formula & symmetry & experiment & method & net spin moment [μB/atom] \\
\hline
orthorhombic Co₂LaSi₄Y & Amm2 & - & r²SCAN & 0.0 \\
orthorhombic PtRh₂Ti₃ & Cmmm & - & r²SCAN & 0.0 \\
Sr2YCu2AlO7 & Ima2 & - & r²SCAN & 0.0 \\
YHf2Sn & Cmcm & - & r²SCAN & 0.0 \\
monoclinic AlCr₂Se₆Tl₂ & C2/m & - & r²SCAN & 0.5 \\
PuP2IO8 & C2/m & - & r2SCAN+U & 0.0 \\
trigonal Cu₄PdPt₇ & P3̄m1 & - & r²SCAN & 0.0 \\
Ce2USe5 & Pnma & - & r2SCAN+rVV10 & 0.5 \\
orthorhombic diiron silicide & Pnma & - & r²SCAN & 1.5 \\
trigonal CeI₆Mn & P3̄1m & - & r2SCAN+U+rVV10 & 0.6 \\
RuRh3Pt12 & P4/mmm & - & r²SCAN & 0.0 \\
hexagonal As₇Co₁₂La₂ & P6̄ & - & r²SCAN & 0.5 \\
tetragonal F₃FeIn & I4/mcm & - & r2SCAN+U & 0.0 \\
WCr2Rh9 & R3m & - & r²SCAN & 0.0 \\
tetragonal Bi₂CeLi & P4/nmm & saturation moment per atom 0.315 μB (tetragonal CeTX2 type, in a saturating field, in the basal plane, 1.8 K, isothermal magnetisation) & r2SCAN+rVV10 & 0.0 \\
tetragonal BiHfZr & I4mm & - & r²SCAN & 0.0 \\
rhombohedral GeNV₂ & R3̄m & - & r²SCAN & 0.0 \\
orthorhombic MnNiPd₃ & Cmcm & - & r²SCAN & 0.0 \\
monoclinic CuIrO₆Sr & C2 & - & r²SCAN & 0.0 \\
triclinic Cu₂Fe₃O₂₄P₆Sb & P1 & - & r2SCAN+U & 0.1 \\
triclinic Fe₂Li₈Mn₂O₁₁ & P1 & - & r2SCAN+U & 0.0 \\
monoclinic Br₆CrIn₂Tl & P2₁/c & - & r2SCAN+U+rVV10 & 0.3 \\
cubic BiTi₃ & Pm3̄n & - & r²SCAN & 0.7 \\
Rb2Y2PaTe6 & C2/m & - & r2SCAN+rVV10 & 0.1 \\
trigonal MoNaNpO₆ & P3̄1c & - & r²SCAN & 0.2 \\
L12 Co₃V & - & - & r²SCAN & 0.5 \\
Ba3TiBi3 & Cmce & - & r2SCAN+rVV10 & 0.1 \\
V3S2 & I4/mmm & - & r2SCAN+rVV10 & 0.0 \\
MoO₆Sr₂Y double perovskite & - & - & r2SCAN+U & 0.1 \\
Sr3Ca5Mn7FeO24 & Cm & - & r2SCAN+U & 0.2 \\
tetragonal O₄PuRb₂ & I4/mmm & - & r²SCAN & 0.0 \\
tetragonal GaRh₄VZn₂ & P4/mmm & - & r²SCAN & 0.0 \\